Simulation summary

We ran vdW-DF-cx on rhombohedral Mg2Zn3Al (space group R-3m, No. 166) and found that its volume is 16.8 Å³/atom.

When Hg2Zn2Se3Te (space group Cm) (-1.2% biaxial strain in the (001) plane) is calculated with PBEsol, the volume is 26.5 Å³/atom.

When orthorhombic TaPd2 (space group Immm, No. 71) (ε_biax = +3.6% in the (001) plane) is calculated with PBEsol, the volume is 16.0 Å³/atom. As measured, unstrained TaPd2 (Immm) has a volume of 15.36 Å³/atom (diffraction).

When tetragonal HfTiMoPt (space group I4/mmm, No. 139) is calculated with AM05, the volume is 16.4 Å³/atom.

We ran PBEsol on tetragonal Si3C2Ge (space group I-4m2, No. 119) (ε_biax = +1.5% in the (100) plane) and found that its volume is 13.3 Å³/atom.

We ran PBEsol on tetragonal CuSbSiTe4 (space group I-4, No. 82) and found that its volume is 31.3 Å³/atom.

When AgGaP2Se5S (space group P1) is calculated with rVV10, the volume is 24.1 Å³/atom.

We ran HISS on hexagonal Ba3NBi (space group P63/mmc, No. 194) and found that its volume is 34.2 Å³/atom.

We ran r2SCAN on tetragonal Ti2Rh (space group I4/mmm, No. 139) (ε_biax = -3.6% in the (001) plane) and found that its volume is 14.7 Å³/atom.

We ran r2SCAN+D3(BJ) on monoclinic Y2H2SeS3 (space group Pm, No. 6) (-0.75% [010] uniaxial strain) and found that its volume is 21.8 Å³/atom.

When tetragonal Sn3Si7 (space group I-4m2, No. 119) is calculated with r2SCAN, the volume is 24.0 Å³/atom.

When tetragonal Hf2Zr3TaCu2 (space group I4mm, No. 107) is calculated with BEEF-vdW, the volume is 19.7 Å³/atom.